First-principles data

[r²SCAN+rVV10] Sc2Te3 (scandium sesquitelluride) in No. 156: average volume per atom = 33.5 Å³/atom; vs measured: Sc2Te3 (Fddd): volume = 29.41 Å³/atom (298 K, diffraction)